DFT results

As measured, YCo3 (R-3m) has a volume of 14.79 Å³/atom (diffraction). At the revTPSS level, the Y-Co compound YCo3 (No. 166) shows a V/N of 14.0 A^3/atom.
According to r2SCAN, the Na-Os-Pb compound Na3Os5Pb2 (No. 164) has a V/N of 22.1 A^3/atom.